[HSE06] zirconium diselenide (R3m, #160): calculated band gap = 0.6 eV; vs measured: ZrSe2 (P-3m1): band gap 1.12 eV (single crystal, optical absorption)
[r2SCAN] CsKV₂N₄ (F4̄3m, #216): mean electron mass = 0.26 m_e
[LDA (VWN)] LaFePdSb₂ (P4/nmm, #129): density of states within about 0.4 eV of the Fermi level = 0.899 states/eV per atom
[TM] GeBiSe (C2/m, #12): calculated band gap = 0.0 eV
[HSE06] IrSnSe (P2₁/c, #14): hole mass (harmonic mean over directions) = 0.309 m_e
[r2SCAN] Ti₂CoRhCu₂ (Amm2, #38), superlattice with 1/1 periodicity: volume = 13 Å³/atom
[PBEsol] Zn₂VSe₂S₂ (C2, #5), superlattice with 1/1 periodicity: reflectance at 589 nm = 32.98 %, refractive index at 589 nm = 3.574, extinction coefficient at 589 nm = 0.638, refractive index at 193 nm = 2.168, extinction coefficient at 193 nm = 1.577
[PET-OMat-S (machine-learned potential)] uranium disilicide (I4₁/amd, #141): energy of formation = -0.3 eV/atom; vs measured: formation enthalpy -128.1 kJ/mol (tellurium reaction calorimetry)
[MS1] YGa₂Sb (P4/mmm, #123): density of states within about 0.4 eV of the Fermi level = 0.357 states/eV per atom
[PBEsol] Sr₂AgHgBi₂ (P3m1, #156), superlattice with 2/2 periodicity: elastic Debye temperature = 149.9 K
[PBEsol] Cd₂HgSe₂Te (Imm2, #44): calculated band gap = 0.0 eV
[GLLB-SC] BaCaZn₂Bi₂H₂ (Pm, #6), superlattice with 2/2 periodicity: mean electron mass = 0.04 m_e